Simulation summary

According to GGA-PBEsol, zinc blende GaAs has a Poisson's ratio (Hill average) of 0.242, a Vickers hardness (empirical estimate) of 6.522 GPa, a longitudinal speed of sound in a polycrystal of 4.899 km/s, a transverse speed of sound in a polycrystal of 2.857 km/s and an elastic Debye temperature of 333.2 K. Experimentally, it has a Poisson's ratio of 0.244 (isotropic average of measured elastic constants), a microindentation hardness of 721 kgf/mm² (zinc blende, 20 g load, PMT-3 microhardness tester), a longitudinal speed of sound of 5.2 km/s (cubic), a transverse speed of sound of 3.35 km/s (300 K) and a Debye temperature of 355 K (zincblende).

According to GGA-PBEsol, FeScBi2O6 in #146 ((11-20) plane strained biaxially by +1%) has a lattice constant c of 14.21 Å, a density of 7.801 g/cm³, a mean distance to the nearest neighbour of 2.056 Å, a shortest distance from Sc to its first shell of neighbours of 2.038 Å, a longest distance from Sc to its first shell of neighbours of 2.204 Å and a strain normal to the (11-20) plane of -0.840 %.